First-principles data

| Crystal | Space group | Case | Theory | Remark | Result | measured |
|---|---|---|---|---|---|---|
| Y2Zr2ZnCd3 | I4mm | - | r²SCAN | - | crystal density 6.928 g/cm3; average nearest-neighbor distance ⟨d_NN⟩ 3.032 Å; cell length a 5.023 Å; lattice parameter c 14.49 Å; average distance between Zn and its 9 nearest neighbours 3.095 Å; average distance between Cd and its 9 nearest neighbours 3.137 Å | - |
| TiNiC | P-62m | - | r²SCAN | - | cell volume per atom 9.6 Å^3/atom | - |
| NiLaCa | Cmcm, no. 63 | - | HSE | - | average DOS within approximately ±0.2 eV of the Fermi level 0.654 states/eV per atom | - |
| ZnBeSeTe | Pmm2, no. 25 | +2.4% axial strain in the [001] direction | PET-MAD-S 1.6 (machine-learned potential) | - | average lattice thermal conductivity at 300 K 18.42 W/m·K; mean phonon thermal conductivity κ_ph at 300 K, excluding phonon-isotope scattering 19.97 W/m·K | - |
| SiTe2 (silicon ditelluride) | Ibam, no. 72 | at p = 6 GPa | LDA | - | cell volume per atom 25.4 Å^3/atom | - |
| LaNi2Ga | P63/mmc | - | r²SCAN | - | phonon-induced electrical resistivity parallel to the basal plane at 300 K 24.29 micro-ohm cm; ρ_ph(300 K) along c 55.26 micro-ohm cm; electron-phonon coupling parameter 0.546; electron mean free path λ (300 K) 4.082 nm | - |
| SiCl3Br | Pmn21, no. 31 | - | TASK | - | computed minimum direct energy gap 6.853 eV | - |
| Sn2SSe3 | C2, no. 5 | - | r²SCAN | - | directionally averaged hole effective mass (harmonic mean) 0.552 mₑ | - |
| NaInS2 | R3m | - | r²SCAN | - | crystal density 3.933 g/cm3; average nearest-neighbor distance ⟨d_NN⟩ 2.708 Å; cell length a 3.796 Å; lattice parameter c 20.49 Å; mean bond length between the In site and its 6 nearest neighbours 2.643 Å | - |
| Cs2RbAs | Fm-3m, no. 225 | - | r²SCAN | - | directionally averaged hole effective mass (harmonic mean) 0.957 mₑ; elastic stiffness c11 12.82 GPa; elastic stiffness c12 12.84 GPa; elastic stiffness c44 11.60 GPa | - |
| Li4Rb2KCsTe4 | I4mm, no. 107 | under biaxial strain of +1.5% in the (001) plane | PET-OMat-S (machine-learned potential) | - | strain energy 1.435 meV/atom; average in-plane normal stress (+ tensile, − compressive) 0.462 GPa | - |
| GaYSe2 | R-3m, no. 166 | - | WC | - | computed minimum direct energy gap 1.303 eV | - |
| Ga3InPSb3 | Pmm2, no. 25 | - | GGA-PBEsol | without LO-TO splitting | highest Γ-point phonon frequency 300 1/cm | - |
| Ti3Sn | Pm-3m | - | GGA-PBEsol | - | lowest optical-branch frequency at the BZ center (negative for an imaginary mode) 164.0 1/cm | - |
| Ca6AgAuGa4 | I4/mmm | - | GGA-PBEsol | - | lowest optical-branch frequency at the BZ center (negative for an imaginary mode) 20.53 1/cm | - |
| Ga4Se3S | Cm | - | rVV10 | without LO-TO splitting | highest Γ-point phonon frequency 304 1/cm | Ga4Se3S (alloy, P-6m2): highest zone-centre phonon 324.9 cm⁻¹ (300 K, Raman scattering) |